Cs2LiAlP2 (space group P-4m2) | HSE06 hybrid DFT | calculated band gap 1.53 eV
IrTeI (space group P3m1) | rev-vdW-DF2 | V/N 27.6 Å^3/atom
WCl3 (space group Pm-3m) | r2SCAN+rVV10 | theoretical density 4.30 g/cm³ | cohesive energy of the solid 3.74 eV atom⁻¹ [experiment: WCl3 (R-3): cohesive energy = 4.08 eV per atom (heats of formation)]
FeSi-type CrSi, non-spin-polarized | r2SCAN meta-GGA | theoretical density 5.62 g/cm³ | cohesive energy of the solid 4.20 eV atom⁻¹ | N(E_F) 0.96 per eV per atom [experiment: CrSi (cubic, P213): density = 5.43 g/cm³ (theoretical density)]
LiWF4 (space group P2/c) | r2SCAN+U | maximum local magnetic moment 1.44 Bohr magnetons | spontaneous magnetization 0.00 T
NiSO4·H2O (space group C2/c) | r2SCAN+U | maximum spin polarization of the current over all directions 0.0 % | max. AM spin splitting 0.00 eV | average altermagnetic (AM) splitting of opposite-spin bands 0.000 eV | energy of the lowest non-altermagnetic order relative to the lowest altermagnetic order -0.3 meV per magnetic atom
TlCu2InSe4 (space group I-42m) | HSE06 with spin-orbit coupling | calculated band gap 0.07 eV
HoReB2 (space group Pnma) | DFT (PBE) | theoretical density 12.30 g/cm³ | formation energy ΔE_cp relative to the most competing phases -10 meV atom⁻¹ | N(E_F) 0.14 per eV per atom
tetragonal spinel Mn3O4, double counting: following, kelvin: 600 | PBEsol+DMFT at 600 K, paramagnetic | DMFT band gap in the paramagnetic phase 2.4 eV | max. long-lived local moment m_z (DMFT, PM phase) 4.8 Bohr magnetons | largest instantaneous local magnetic moment along one axis from DMFT 4.83 Bohr magnetons
LaNi2Ge2 (space group I4/mmm) | r2SCAN+rVV10, from the elastic constants | polycrystalline longitudinal sound velocity 4.74 km s⁻¹ | S-wave velocity V_S of the polycrystalline aggregate 2.33 km s⁻¹ | Debye temperature θ_D calculated from elastic constants 298 K [experiment: Debye temperature = 297 K (ThCr2Si2-type body-centred tetragonal, ceramic, calorimetric, low-temperature heat capacity)]
YScGe (space group P-62m) | r2SCAN meta-GGA | magnetization M 0.66 μB per atom
Ca2FeGaO6 (space group P2_1/c) | DFT (PBE) | formation energy per atom -2.06 eV atom⁻¹
Cu2Mn2SiTe5 (space group C2) | r2SCAN meta-GGA | calculated minimum direct band gap 1.24 eV
CsBF4 (space group I4_1/amd) | r2SCAN meta-GGA | ε_p of occupied Cs states -3.47 eV | DOS gap ΔE above the Cs p-derived band 1.10 eV
ThNF (space group P4/nmm) | HSE06 hybrid DFT | calculated band gap 4.04 eV [experiment: ThNF (R-3m): band gap = 3.0 eV (approximate experimental value)]
KSc2SbSe2 (space group P-3m1) | r2SCAN meta-GGA | magnetization M 0.00 μB per atom